compound & space group & theory & remark & ΔH$_f$ [eV per atom] & measured \\
\hline
RuIr & P4/mmm & MACE-MPA-0 (machine-learned potential) & - & -0.02 & - \\
In$_6$Ga$_2$P$_6$AsSb & Cm & AM05 & - & -0.21 & - \\
SmCd & Pm$\bar{3}$m & DFT-PBE & - & -0.36 & - \\
CsCdBr3 & P63/mmc & DFT-PBEsol & - & -1.41 & formation enthalpy -743 kJ/mol (powder, 298.1 K, solution calorimetry) \\
Sc$_2$GaAlO$_6$ & R3 & DFT-PBE & - & -2.91 & - \\
Ta$_2$Nb$_2$SSe$_7$ & Cm & PBE+D3(BJ) & - & -0.85 & - \\
Ga$_2$Al$_3$P$_2$As$_3$ & Imm2 & PET-OMat-S+D3(BJ) (machine-learned potential) & - & -0.41 & - \\
lead sulfide (PbS) & P6$_3$mc & DFT (r2SCAN) & - & -0.62 & PbS (Fm-3m): formation enthalpy -100.4 kJ/mol (298 K) \\
SnPbGe$_2$ & Pmn2$_1$ & DFT-PBEsol & - & 0.15 & - \\
HfTaC2 & Cm & PET-OMat-S (machine-learned potential) & - & -0.87 & - \\
Ba$_2$TiRuO$_6$ & P4/mmm & DFT-PBE & - & -2.43 & - \\
InAl2GaO6 & R3 & SCAN & doubtful: it includes the strain energy of another functional's geometry & -2.64 & - \\
Y$_2$GeSiO$_7$ & Cm & DFT (r2SCAN) & - & -3.17 & - \\
beta-Si3N4 & P63/m & DFT-PBEsol & - & -1.26 & formation enthalpy -828 kJ/mol (powder, 298.15 K, fluorine combustion calorimetry) \\
HfZrTiGeO$_8$ & I$\bar{4}$ & DFT-PBEsol & - & -3.06 & - \\
LiMoC$_2$ & R$\bar{3}$m & r2SCAN+rVV10 & doubtful: it includes the strain energy of another functional's geometry & 0.52 & - \\
Ca$_6$Ag$_6$SbAsP$_4$ & P$\bar{6}$ & DFT-PBEsol & - & -0.78 & - \\
InAlPAs & P3m1 & PET-MAD-S 1.6 (machine-learned potential) & - & -0.48 & - \\
WCrP$_2$ & P3m1 & DFT-PBE & - & -0.45 & - \\
niobium diselenide (NbSe$_2$) & P6$_3$/mmc & DFT (LDA) & doubtful: it includes the strain energy of another functional's geometry & -0.88 & - \\
Mg6SeS2Te3 & P-62m & DFT (LDA) & doubtful: it includes the strain energy of another functional's geometry & -1.07 & - \\
potassium bifluoride (KHF$_2$) & I4/mcm & DFT (r2SCAN) & doubtful: it includes the strain energy of another functional's geometry & -2.41 & formation enthalpy -221.72 kcal/mol (α, 298 K) \\
ilmenite nickel titanate & - & DFT-PBEsol & doubtful: it includes the strain energy of another functional's geometry & -2.10 & formation enthalpy -1202 kJ/mol (298 K, Kubaschewski's thermochemical tables) \\
Cs$_3$BiAs$_2$F$_{18}$ & P$\bar{3}$ & PET-MAD-S 1.6 (machine-learned potential) & - & -2.60 & - \\
Ge$_7$C & P$\bar{4}$3m & DFT-PBE & - & 0.30 & - \\
PdCo$_2$IrSi$_8$ & P2/m & r2SCAN+rVV10 & doubtful: it includes the strain energy of another functional's geometry & -0.39 & - \\
Ti4AlSi3 & Pm & SevenNet-0 (machine-learned potential) & - & -0.70 & - \\
orthorhombic germanium selenide & - & PBE+rVV10L & doubtful: it includes the strain energy of another functional's geometry & -0.26 & formation enthalpy -50.3 kJ/mol (298.15 K) \\
Ga6TeSe5 & Cm & SevenNet-l3i5+D3(BJ) (machine-learned potential) & - & -0.51 & - \\
NbS2 & P42/mnm & DFT-PBE & doubtful: it includes the strain energy of another functional's geometry & -0.87 & NbS2 (phase not stated): formation enthalpy -356 kJ/mol, or -1.23 eV/atom (298.15 K) \\
In$_6$C$_3$Te$_2$S & Cm & r2SCAN+D3(BJ) & doubtful: it includes the strain energy of another functional's geometry & 0.28 & - \\
MgCdI$_4$ & C2/m & PBE+D3(BJ) & - & -1.12 & - \\